Simulation summary

According to PBE, FeNi₂Sn₃ (space group No. 65) (remark: without LO-TO splitting) has a maximum zone-center phonon frequency (no LO-TO splitting) of 261 cm⁻¹.
At the PBE level, Mg₄PdO₆ (space group No. 167) (remark: without LO-TO splitting) shows a maximum zone-center phonon frequency (no LO-TO splitting) of 680 cm⁻¹.
At the PBE level, NiZrF₆ (space group No. 225) (remark: without LO-TO splitting) shows a maximum zone-center phonon frequency (no LO-TO splitting) of 641 cm⁻¹.
According to AM05, Be3ZnO3S (space group Pm) (remark: doubtful; without LO-TO splitting) has a maximum zone-center phonon frequency (no LO-TO splitting) of 847 cm⁻¹.
At the LDA level, Ag2InGaTe4 (space group Fmm2) (remark: without LO-TO splitting) shows a maximum zone-center phonon frequency (no LO-TO splitting) of 211 cm⁻¹.
At the r2SCAN level, marcasite FeS2 (space group Pnnm) (remark: without LO-TO splitting) shows a maximum zone-center phonon frequency (no LO-TO splitting) of 457 cm⁻¹. As measured, it has a highest zone-centre phonon of 455 cm⁻¹ (Raman scattering).
At the PBEsol level, fluorite-type PtSn₂ (at the lattice parameters of PtIn₂) (remark: without LO-TO splitting) shows a maximum zone-center phonon frequency (no LO-TO splitting) of 156 cm⁻¹.
According to PBE, TiReSi (space group P-62m) (remark: without LO-TO splitting) has a maximum zone-center phonon frequency (no LO-TO splitting) of 470 cm⁻¹.
According to PBE, HfMoO5 (space group Pm) (remark: without LO-TO splitting) has a maximum zone-center phonon frequency (no LO-TO splitting) of 846 cm⁻¹.
At the SevenNet-l3i5 (machine-learned potential) level, YSc4GaN6 (space group C2) (remark: without LO-TO splitting) shows a maximum zone-center phonon frequency (no LO-TO splitting) of 640 cm⁻¹.
At the r2SCAN level, δ1-MoN (remark: without LO-TO splitting) shows a maximum zone-center phonon frequency (no LO-TO splitting) of 497 cm⁻¹.
At the Tersoff (force field) level, SiGe (space group P63mc) (-4.5% biaxial strain in the (0001) plane) (remark: without LO-TO splitting) shows a maximum zone-center phonon frequency (no LO-TO splitting) of 561 cm⁻¹. When Si0.5Ge0.5 (diamond-type random alloy, Fd-3m) is measured, the highest zone-centre phonon is 490 cm⁻¹ (film, 300 K, Raman scattering).
At the LDA level, ordered Sn₀.₃₇₅Si₀.₆₂₅ (space group No. 215) (remark: without LO-TO splitting) shows a maximum zone-center phonon frequency (no LO-TO splitting) of 436 cm⁻¹.
According to PBEsol, SnO₂ (space group No. 154) (remark: without LO-TO splitting) has a maximum zone-center phonon frequency (no LO-TO splitting) of 752 cm⁻¹. In experiments on SnO2 (rutile, P42/mnm), the highest zone-centre phonon is 776 cm⁻¹ (B2g Raman).
At the r²SCAN+D3(BJ) level, CuPt-ordered GaP₀.₅As₀.₅ (remark: without LO-TO splitting) shows a maximum zone-center phonon frequency (no LO-TO splitting) of 363 cm⁻¹.
According to PBEsol, PtCuTi (space group F-43m) (remark: without LO-TO splitting) has a maximum zone-center phonon frequency (no LO-TO splitting) of 238 cm⁻¹.
According to MACE-MPA-0 (machine-learned potential), Ge3Si (space group P3m1) (remark: without LO-TO splitting) has a maximum zone-center phonon frequency (no LO-TO splitting) of 330 cm⁻¹.
At the PBEsol level, MoSiC₂ (space group No. 156) (+1% (10-10) biaxial strain) (remark: without LO-TO splitting) shows a maximum zone-center phonon frequency (no LO-TO splitting) of 770 cm⁻¹.
At the optB86b-vdW level, CsCl-type AgZn (remark: without LO-TO splitting) shows a maximum zone-center phonon frequency (no LO-TO splitting) of 152 cm⁻¹.
At the r2SCAN level, Ta₂MoHg (space group No. 225) (at p = 8 GPa) (remark: without LO-TO splitting) shows a maximum zone-center phonon frequency (no LO-TO splitting) of 210 cm⁻¹.
According to PET-MAD-S 1.6 (machine-learned potential), V₉Zr (space group No. 187) (remark: without LO-TO splitting) has a maximum zone-center phonon frequency (no LO-TO splitting) of 310 cm⁻¹.
According to PBE, YInAlN₃ (space group No. 156) (remark: without LO-TO splitting) has a maximum zone-center phonon frequency (no LO-TO splitting) of 613 cm⁻¹.
According to MACE-MPA-0 (machine-learned potential), Ca₂ScNbO₆ (space group No. 25) (remark: without LO-TO splitting) has a maximum zone-center phonon frequency (no LO-TO splitting) of 764 cm⁻¹.
At the Stillinger-Weber (force field) level, wurtzite CdTe (remark: without LO-TO splitting) shows a maximum zone-center phonon frequency (no LO-TO splitting) of 204 cm⁻¹. Measurements on CdTe (F-43m) find a highest zone-centre phonon of 141 cm⁻¹ (Raman scattering).